First-principles data

CoGeNiSi (010) surface (space group Pmc2_1), thickness t = 11.6 Å by r2SCAN -> workfunction 4.31 eV
fcc Ir by optB88-vdW -> density of states within about 0.4 eV of the Fermi energy 1.024 states/eV per atom, GH 196.0 GPa, Hill-averaged Young's modulus 491.0 GPa, stiffness matrix element C11 525.5 GPa, stiffness matrix element C12 233.6 GPa, stiffness matrix element C44 238.7 GPa; vs experiment: shear modulus 214 GPa, Young's modulus 528 GPa (fcc, 293 K), C11 580 GPa (fcc, 298 K), C12 242 GPa (single crystal, 300 K), C44 270 GPa (0 K)
ordered AlP0.4As0.6 (space group R3m), neutral oxygen in an interstitial position (O_i), 40-atom simulation cell, with respect to the elemental phases by PBE -> defect formation energy -1.97 eV
W2MoSiGe5 (space group C2) by PBE -> D_calc 10.41 g cm⁻³, mean nearest-neighbor separation 2.630 Å, a-axis length 4.805 Å, b 8.361 Å, cell parameter along the c axis 6.785 Å, β angle of the conventional unit cell 90.26 °
AlGa2In5P3Sb5 (space group Pm) by r2SCAN -> calculated band gap 0.00 eV
Al2InGaSe4 (space group I222) by PBEsol -> mean atomic volume 23.4 A^3/atom
Co2NiSi6 (space group P-3m1) by WC -> density of states within about 0.4 eV of the Fermi energy 0.228 states/eV per atom
HfS4V (space group C2/m), sheet, 1 layer thick by PBE+D3(BJ) -> mean nearest-neighbor separation 2.419 Å, thickness excluding van der Waals radii 2.979 Å, a-axis length 3.420 Å, b 5.938 Å
As2Ta (space group C2/m), germanium dopant on an arsenic site (Ge_As) (6-fold site), 4.17% Ge doping by PBEsol -> a-axis length 9.330 Å, b 3.366 Å, cell parameter along the c axis 7.768 Å, ⟨d⟩ from the doped site to its 6 NNs 2.673 Å, atomic volume change ΔΩ/Ω0 -0.043 %
InGa2As2Sb (space group P3m1), (11-20) surface, 4.3 Å film by HSE06+D3(BJ) -> calculated band gap 2.07 eV
BaNb2O6Sr (space group Fm-3m) by r2SCAN -> density of states within about 0.4 eV of the Fermi energy 0.239 states/eV per atom
theta-TaN (space group P-6m2), (11-20) surface, 13.2 Å film by WC (remark: doubtful: it includes the strain energy of another functional's geometry) -> specific surface energy 3.68 J m⁻²
quaternary Heusler CoFeMnSi by PBE -> density of states within about 0.4 eV of the Fermi energy 0.618 states/eV per atom, spin polarization near the Fermi level 84.23 %, largest atomic spin magnetic moment 2.635 μB; vs experiment: ordered moment 2.22 μB (polycrystal, for Mn, 295 K, XMCD sum rules)
O8Sn3Zn2 (space group P6_3mc), neutral vacant oxygen site (Va_O) (next to 3 Sn), 26-atom simulation cell, with respect to the elemental phases by MACE-MPA-0 (machine-learned potential) -> defect formation energy 4.13 eV
Al2Cu2Ti3 (space group I4mm), platinum dopant on a copper site (Pt_Cu) (site 2 of 2), 10% Pt doping by optB86b-vdW -> density of states within about 0.4 eV of the Fermi energy 0.724 states/eV per atom
ordered WSe1.5S0.5 (space group Cm), sheet, 2-layer stack by PBE+D3(BJ) -> calculated band gap 1.20 eV
Ta4NbC5 (space group C2/m) by PBEsol -> mean atomic volume 11.0 A^3/atom
CdZnTe2 (space group P3m1), (11-20) surface, 6.7 Å film by PBE -> calculated band gap 1.87 eV
Hf3SSe4Te (space group P3m1), bromine dopant on a tellurium site (Br_Te), 1 in every 4 substituted by vdW-DF-cx (remark: doubtful: it includes the strain energy of another functional's geometry) -> energy of substitution -1.16 eV
Pd4S (space group P-42_1c), neutral vacant sulfur site (Va_S), 40-site supercell by r2SCAN+rVV10 -> density of states within about 0.4 eV of the Fermi energy 0.657 states/eV per atom
tetragonal FeS by rVV10 -> density of states within about 0.2 eV of the Fermi energy 0.534 states/eV per atom, mean Fermi speed 3.065 10⁵ m/s
Br3CsSr (001) surface (space group Pnma), thickness t = 4.0 Å by PBEsol -> specific surface energy 0.22 J m⁻²
wurtzite AlAs (10-10) surface (space group P6_3mc), thickness t = 7.0 Å by rSCAN -> calculated lowest direct bandgap 2.192 eV; vs experiment: bulk AlAs (zincblende, F-43m): smallest direct gap 3.14 eV (300 K, transmission)
orthorhombic Ni3Ta, niobium dopant on a tantalum site (Nb_Ta), 1 in every 8 substituted by PBE -> energy of substitution 0.19 eV